MACE-MPA-0 (machine-learned potential) run on TaVSi6C8 (Pm), -3% [100] uniaxial strain finished: V/N = 11 Å3/atom
r2SCAN+D3(BJ) run on SO2 (Aea2), -0.8% [100] uniaxial strain (remark: doubtful: two programs disagree under rev-vdW-DF2) finished: V/N = 17 Å3/atom [measured: unstrained SO2 (Aea2): volume = 18.45 Å³/atom (143 K, diffraction)]
r²SCAN run on SnCl2F (I4/mmm) finished: V/N = 30 Å3/atom
r²SCAN run on FeNi5Al (P4/mmm) (remark: not the ground state; doubtful) finished: V/N = 12 Å3/atom
GGA-PBEsol run on YInTa2O8 (P2) finished: V/N = 12 Å3/atom
GGA-PBEsol run on BaAl2SnO6 (P4/mmm) finished: V/N = 11 Å3/atom
r²SCAN run on C49 ZrSi2 finished: V/N = 17 Å3/atom [measured: volume = 16.71 Å³/atom (diffraction)]
SevenNet-0 (machine-learned potential) run on Pr3Sn (Pm-3m) finished: V/N = 31 Å3/atom